Calculated properties

We ran rVV10 on SnGe4SeTe4 [Cm] (remark: doubtful: it relaxed to a cell whose proportions differ from the given one's by over 8%) and found that its electron band mass is 0.24 m₀.

When WSTe [P-6m2] (+2.4% uniaxial strain along [11-20]) is calculated with DFT-LDA (remark: doubtful: it includes the strain energy of another functional's geometry), the strain energy per atom is 8.723 meV per atom.

We ran PET-OMAD-S (machine-learned potential) on CaYAl8 [Cmmm] (+1.2% uniaxial strain along [010]) and found that its average volume per atom is 20.1 Å³/atom.

When a freestanding sheet of MoTiWS6 (+1% uniaxial strain in its plane, at right angles to a shortest lattice vector) is calculated with GFN1-xTB (tight binding), the strain energy per atom is 0.814 meV per atom and the σ2D (uniaxial, tensile positive) is 0.646 N/m.

When ordered Ge0.5Si0.5O2 [Cmmm] is calculated with RPBE+U, the harmonic mean of the directional hole effective masses is 1.367 m₀.

When Ti4C3N [R-3m] (-3% biaxial strain in the (0001) plane) is calculated with GGA-PBE, the lattice constant a is 2.960 Å, the cell parameter along the c axis is 30.34 Å, the mass density is 5.227 g/cm³, the mean nearest-neighbour (NN) spacing is 2.111 Å, the shortest bond length from C to its first coordination sphere is 2.097 Å and the maximum distance from C to its first-shell neighbors is 2.148 Å.

When MgKH3 [Pm-3m] (+1.5% biaxial strain in the (001) plane, other dimensions held) is calculated with GGA-PBEsol, the mean nearest-neighbour (NN) spacing is 2.165 Å, the shortest bond length from H to its first coordination sphere is 1.985 Å and the maximum distance from H to its first-shell neighbors is 2.014 Å.

We ran GGA-PBEsol on ZnGdPO [R-3m] (-0.5% uniaxial strain along [1-100]) and found that its net magnetic moment μ is 1.75 Bohr magnetons per atom.

We ran PW91 on Sn2CaPbO6 [P4/mmm] (remark: doubtful) and found that its harmonic mean of the directional hole effective masses is 1.748 m₀.

We ran GGA-PBEsol on Ge2Si [I-4m2] (+1% biaxial strain in the (001) plane) and found that its strain energy per atom is 1.785 meV per atom and its mean in-plane normal stress in the tension-positive convention is 1.334 GPa.

When cassiterite (SnO2) is calculated with GGA-PBE, the polycrystalline shear modulus in the Voigt-Reuss-Hill approximation is 86.21 GPa, the Hill-averaged Young's modulus is 222.2 GPa, the stiffness matrix element C11 is 214.6 GPa, the stiffness matrix element C12 is 143.7 GPa and the stiffness matrix element C13 is 129.7 GPa. As measured, it has a shear modulus of 101.7 GPa, a Young's modulus of 263 GPa (298 K), a C11 of 261.7 GPa (single crystal), a C12 of 177.2 GPa (single crystal) and a C13 of 156 GPa (single crystal, ultrasonic pulse superposition).

When CoCdF4 [Cmmm] (+1.5% shear strain between [001] and [100]) is calculated with GGA-PBEsol, the net magnetic moment μ is 0.50 Bohr magnetons per atom.

When L12 PtFe3 (-1% biaxial strain in the (001) plane) is calculated with GGA-PBE, the density of electronic states g(E) within roughly 0.2 eV on either side of the Fermi level is 1.067 states/eV per atom, the average band velocity magnitude at EF is 2.903 10⁵ m/s, the spin polarisation of the electronic states near the Fermi level is -63.79 %, the maximum local spin moment is 2.700 Bohr magnetons, the strain energy per atom is 0.404 meV per atom and the mean in-plane normal stress in the tension-positive convention is -0.795 GPa. In experiments on unstrained PtFe3 (Cu3Au type, Pm-3m), the ordered moment is 2.7 μB (for Fe, 4.2 K, atomically ordered).

We ran DFT-LDA on a freestanding sheet of C and found that its lowest zone-center optical phonon frequency (negative if imaginary) is 893.8 cm^-1.

We ran EAM (force field) on W [Fm-3m] (remark: doubtful: the cell is unstable against strain in DFT) and found that its polycrystalline shear modulus in the Voigt-Reuss-Hill approximation is 69.47 GPa, its Hill-averaged Young's modulus is 183.0 GPa, its stiffness matrix element C11 is 219.7 GPa, its stiffness matrix element C12 is 140.4 GPa, its stiffness matrix element C44 is 101.1 GPa and its ν_VRH is 0.317. Measurements on W (Im-3m) find a shear modulus of 150 GPa (soft). Measurements on W (bcc, Im-3m) find a Young's modulus of 400 GPa and a Poisson's ratio of 0.28.

When ordered InP0.75As0.25 [R-3m] (-1.6% biaxial strain in the (10-10) plane) is calculated with GGA-PBE, the average volume per atom is 21.9 Å³/atom.

When Nb3Sc [P2/m] (-3% uniaxial strain along [100]) is calculated with GGA-PBEsol, the lattice constant a is 2.760 Å, the unit-cell parameter b is 4.728 Å, the cell parameter along the c axis is 5.651 Å, the mass density is 7.378 g/cm³, the mean nearest-neighbour (NN) spacing is 2.760 Å and the shortest bond length from Nb to its first coordination sphere is 2.760 Å.

We ran GGA-PBE on Cd2Bi [P63/mmc] and found that its mass density is 8.917 g/cm³, its mean nearest-neighbour (NN) spacing is 3.098 Å, its lattice constant a is 5.487 Å, its cell parameter along the c axis is 6.196 Å and its shortest Bi nearest-neighbor distance is 3.098 Å.

When AlGaZnO4 [Imma] (+0.5% biaxial strain in the (001) plane) is calculated with PBE+D4, the computed Eg^dir is 3.251 eV.

When NiPdGe2 [Pmn21] is calculated with GGA-PBEsol, the lattice constant a is 3.518 Å, the unit-cell parameter b is 5.537 Å, the cell parameter along the c axis is 5.979 Å, the mass density is 8.850 g/cm³ and the mean nearest-neighbour (NN) spacing is 2.406 Å.

We ran PBE+D3 on ordered In0.4Ga0.6As [C2] (-3.6% uniaxial strain along [100]) and found that its computed bandgap energy is 0.00 eV. Experiment gives In0.4Ga0.6As (alloy, F-43m) a band gap of 0.9 eV (polycrystal, direct, n-type, extrapolated to 0 K, optical absorption).

When YPtBi [P42/mmc] is calculated with SevenNet-0 (machine-learned potential) (remark: without LO-TO splitting), the highest phonon wavenumber at q = 0 (without LO–TO splitting) is 172 cm^-1.

When Ga2AlAs3 [P3m1] (-0.8% biaxial strain in the (10-10) plane) is calculated with GW (G0W0@PBE), the computed Eg^dir is 1.251 eV.

When CdInAlO4 [R3m] (-0.5% uniaxial strain along [0001]) is calculated with GGA-PBEsol (remark: without LO-TO splitting), the highest phonon wavenumber at q = 0 (without LO–TO splitting) is 675 cm^-1.

When Sn [Pm-3m] is calculated with GGA-PBE, the average volume per atom is 30.0 Å³/atom. Measurements on Sn (I41/amd) find a volume of 27.05 Å³/atom (diffraction).

We ran GGA-PBEsol on B3BiAsSb [P3m1] and found that its harmonic mean of the directional hole effective masses is 0.195 m₀, its polycrystalline shear modulus in the Voigt-Reuss-Hill approximation is 84.00 GPa, its Hill-averaged Young's modulus is 198.7 GPa, its stiffness matrix element C11 is 223.6 GPa and its stiffness matrix element C12 is 48.97 GPa.

When Mo2Nb [Fmmm] is calculated with GGA-PBE, the ν_VRH is 0.316, the longitudinal sound velocity vl (polycrystalline) is 6.111 km s⁻¹, the transverse acoustic velocity vT in polycrystalline form is 3.172 km s⁻¹ and the θD from the mean sound velocity is 415.5 K.

When CuSnCdO3 [P4mm] is calculated with PBEsol+D3(BJ), the computed bandgap energy is 0.00 eV.

We ran r²SCAN on Ti2HfBa3O9 [Pmm2] (+1.6% uniaxial strain along [010], other dimensions held) and found that its electron band mass is 0.88 m₀.

We ran MACE-MPA-0 (machine-learned potential) on LuYCe2O6 [Pm] and found that its ΔEf is -3.56 eV/atom.

We ran GGA-PBE on La2C3 [I-43d] (+1.6% biaxial strain in the (001) plane) and found that its average volume per atom is 17.5 Å³/atom. When unstrained La2C3 (I-43d) is measured, the volume is 17.14 Å³/atom (diffraction).

We ran HSE on a sheet of MnBi2Te4 (+1.6% biaxial strain in its plane) (remark: doubtful: the step to a band edge, which was taken from another method's bands, may not hold here) and found that its ionization energy is 5.28 eV.